DFT results

Within PET-OMAD-S (machine-learned potential), SnSi7 in Cmm2, #35 (remark: without LO-TO splitting) is found to have a highest zone-center phonon of 493 cm⁻¹.
Within hybrid DFT (HSE06), InAl3SbAs3 in P3m1, #156 (remark: without LO-TO splitting) is found to have a highest zone-center phonon of 376 cm⁻¹.
Within HISS+SOC, ZrRu3B in Pm-3m, #221 (remark: without LO-TO splitting) is found to have a highest zone-center phonon of 663 cm⁻¹.
Within PET-MAD-S 1.6+D3(BJ) (machine-learned potential), Te2Se in R3m, #160 (under 1 GPa) (remark: without LO-TO splitting) is found to have a highest zone-center phonon of 223 cm⁻¹.
In4B2As3Sb3 in P3m1, #156 was studied in PET-MAD-S 1.6 (machine-learned potential) (remark: without LO-TO splitting), where its highest zone-center phonon equals 644 cm⁻¹.
Cu2HgTiSSe3 in Cm, #8 (+1.5% shear deformation between [001] and [010]) was studied in DFT (r2SCAN) (remark: without LO-TO splitting), where its highest zone-center phonon equals 391 cm⁻¹.
Within DFT (r2SCAN), BaAs3 in C2/m, #12 (-0.8% (001) biaxial strain) (remark: without LO-TO splitting) is found to have a highest zone-center phonon of 253 cm⁻¹.
CaLuSe2 in R-3m was studied in DFT (PBEsol) (remark: without LO-TO splitting), where its highest zone-center phonon equals 215 cm⁻¹.
Mn2CoSn in F-43m, #216 was studied in DFT (r2SCAN) (remark: without LO-TO splitting), where its highest zone-center phonon equals 245 cm⁻¹.
Within EAM (force field), A15 Ta3Au in Pm-3n (+1% uniaxial strain along [001]) (remark: without LO-TO splitting) is found to have a highest zone-center phonon of 199 cm⁻¹.
In experiments on unstrained CdTe (F-43m), the highest zone-centre phonon is 141 cm⁻¹ (Raman scattering). Within DFT-LDA, cinnabar-phase cadmium telluride (uniaxially strained by +1% along [1-100], zero transverse strain) (remark: without LO-TO splitting) is found to have a highest zone-center phonon of 194 cm⁻¹.
Within DFT (r2SCAN), BaSrTe2 in R-3m (+3% uniaxial strain along [11-20], other dimensions held) (remark: without LO-TO splitting) is found to have a highest zone-center phonon of 128 cm⁻¹.